When Sn2GeSi (Pmm2) (at 1 GPa) is calculated with DFT (r2SCAN), the atomic volume is 27.4 Å³ per atom.
We ran DFT (r2SCAN) on orthorhombic MgZr2O5 (magnesium zirconium oxide) (Cmcm) and found that its atomic volume is 13.5 Å³ per atom.
When tetragonal intermetallic HfIrGa5 (P4/mmm) is calculated with DFT (r2SCAN), the atomic volume is 16.9 Å³ per atom.
When tetragonal intermetallic IrRhIn2 (P4/mmm) is calculated with DFT (PBEsol), the atomic volume is 16.4 Å³ per atom.
When Sr2Fe2OS2F2 (I4/mmm) is calculated with hybrid DFT (HSE06), the atomic volume is 16.5 Å³ per atom. As measured, it has a volume of 16.32 Å³/atom (293 K, diffraction).
We ran PET-OMat-S+D3(BJ) (machine-learned potential) on 2H-CuScO2 (-2% uniaxial deformation along [0001]) and found that its atomic volume is 12.7 Å³ per atom. In experiments on unstrained CuScO2 (P63/mmc), the volume is 12.78 Å³/atom (200 K, diffraction).
When ScCuSi (P-62m) is calculated with SevenNet-l3i5 (machine-learned potential), the atomic volume is 15.6 Å³ per atom.
When tetragonal intermetallic W2RhCu (I4/mmm) is calculated with MACE-MPA-0 (machine-learned potential), the atomic volume is 14.5 Å³ per atom.
We ran r2SCAN+rVV10 on VZr2S3Se3 (P3m1) and found that its atomic volume is 22.6 Å³ per atom.
We ran DFT (PBEsol) on rhombohedral LaNa2O6I (R-3) (+2% (11-20) biaxial strain) and found that its atomic volume is 14.2 Å³ per atom.
We ran MS1 on MnO (F-43m) and found that its atomic volume is 13.6 Å³ per atom. As measured, MnO (Fm-3m) has a volume of 10.97 Å³/atom (diffraction).
We ran PET-OMAD-S (machine-learned potential) on monoclinic intermetallic CuAu2Ag6Sn3 (C2/m) and found that its atomic volume is 17.8 Å³ per atom.
When rhombohedral NaRhTe2 (sodium rhodium telluride) (R-3m) is calculated with DFT (LDA), the atomic volume is 24.0 Å³ per atom.
When AgSnF6 (P-1) is calculated with MACE-MPA-0 (machine-learned potential), the atomic volume is 16.8 Å³ per atom. As measured, it has a volume of 14.73 Å³/atom (diffraction).
We ran WC on trigonal Sr2CN2F2 (P-3m1) and found that its atomic volume is 16.6 Å³ per atom.
When cubic intermetallic Zn3Y (Pm-3m) is calculated with PET-MAD-S 1.6 (machine-learned potential), the atomic volume is 18.8 Å³ per atom. Experimentally, Zn3Y (Pnma) has a volume of 18.62 Å³/atom (diffraction).
When hexagonal LiBaP (lithium barium phosphide) (P-6m2) is calculated with rev-vdW-DF2, the atomic volume is 25.2 Å³ per atom.
We ran hybrid DFT (HSE06) on rhombohedral Pb4SSe2Te (R3m) (at 2 GPa) and found that its atomic volume is 28.8 Å³ per atom.
We ran hybrid DFT (HSE06) on monoclinic ordered Sn0.75Ge0.25 (C2/m) and found that its atomic volume is 32.0 Å³ per atom.
We ran r2SCAN+rVV10 on monoclinic ordered GeS0.5Se1.5 (C2/m) and found that its atomic volume is 22.3 Å³ per atom.
We ran DFT (PBEsol) on cubic lithium hexafluorotantalate (LiTaF6) (Fm-3m) and found that its atomic volume is 15.2 Å³ per atom.
When tetragonal NaAuC2 (sodium gold carbide) (P4/mmm) is calculated with DFT (PBEsol), the atomic volume is 17.9 Å³ per atom.
We ran DFT (r2SCAN) on orthorhombic intermetallic MgHfZnGa (Pmmm) (+1.5% (010) biaxial strain) and found that its atomic volume is 17.7 Å³ per atom.
When trigonal ordered Sn0.5Ge0.5 (P3m1) is calculated with DFT (PBEsol), the atomic volume is 28.6 Å³ per atom.
We ran PET-OMat-S (machine-learned potential) on tetragonal cadmium diarsenide (CdAs2) (I4122) and found that its atomic volume is 26.6 Å³ per atom.
When La2AsSe (P4/mmm) is calculated with hybrid DFT (HSE06), the atomic volume is 28.7 Å³ per atom.
We ran DFT (LDA) on hexagonal intermetallic MgYCu2 (P63/mmc) and found that its atomic volume is 17.3 Å³ per atom.
We ran MACE-MPA-0 (machine-learned potential) on orthorhombic intermetallic Mg2Sc2Ni (Fmmm) and found that its atomic volume is 20.4 Å³ per atom.
We ran PET-OMAD-S (machine-learned potential) on FeNi3Al4 (P4/mmm) (-1.2% biaxial strain in the (100) plane) and found that its atomic volume is 11.5 Å³ per atom.
We ran r2SCAN+rVV10 on tetragonal Fe4Y4BC3 (I4mm) and found that its atomic volume is 14.9 Å³ per atom.
We ran GFN1-xTB (tight binding) on orthorhombic V4C3O (Cmmm) and found that its atomic volume is 8.8 Å³ per atom.
We ran DFT (LDA) on cubic intermetallic TaRuBi (F-43m) and found that its atomic volume is 19.8 Å³ per atom.